Simulation summary

WPtS₃Se (No. 8) by TM (remark: doubtful: it includes the strain energy of another functional's geometry) => formation energy -0.31 eV/atom
Ga₃AlN₃As (No. 6) by HSE06 => density of states within about 0.4 eV of the Fermi level 0.031 states/eV per atom
Ga₂AlPAs₂ (No. 156), -0.75% biaxial strain parallel to (0001) by PBEsol => energy relative to the unstrained cell 1.416 meV/atom, mean in-plane stress, positive in tension -1.324 GPa
TiCu₂Al (No. 99) by r²SCAN => density of states within about 0.2 eV of the Fermi level 0.580 states/eV per atom, mean Fermi velocity 3.943 10⁵ m/s, Drude plasma energy (mean over directions) 4.708 eV, Drude plasma energy (in the basal plane) 4.417 eV, Drude plasma energy (along c) 5.243 eV, resistivity times mean free path, ρλ (mean over directions) 10.45 10⁻¹⁶ Ω m²
LaRuSn₃ (No. 107) by PBEsol => volume 24.5 Å³/atom; vs lab value: LaRuSn3 (Pm-3n): volume 23.34 Å³/atom (diffraction)
Pd₄Ga (No. 65) by TM => formation energy -0.27 eV/atom
TiTaCr₄ (No. 216), -1% biaxial strain parallel to (110) by r²SCAN (remark: without LO-TO splitting) => highest zone-center phonon frequency 429 cm-1
tetragonal BaO2 (I4/mmm), -4.5% biaxial strain in the (110) plane, other dimensions held by r²SCAN => energy relative to the unstrained cell 49.96 meV/atom, mean in-plane stress, positive in tension -11.80 GPa
MgIn₂SiO₆ (No. 148) by LDA => formation energy -2.42 eV/atom
Rb2CaZnF6 (Fm-3m) by r²SCAN => density 4.164 g/cm³, mean distance to the nearest neighbour 2.255 Å, lattice constant a 8.539 Å, mean distance from the Zn site to its 6 nearest neighbours 2.039 Å
Mo₃Co₃Al₂ (No. 155), under 8 GPa pressure by r²SCAN => lattice constant a 6.878 Å, lattice constant c 7.490 Å, density 8.419 g/cm³, mean distance to the nearest neighbour 2.398 Å, shortest distance from Al to its first shell of neighbours 2.524 Å, longest distance from Al to its first shell of neighbours 2.994 Å
CaC₂N₂SeS (No. 2) by HSE06 => highest zone-centre vibration of the computed cell 2123 cm⁻¹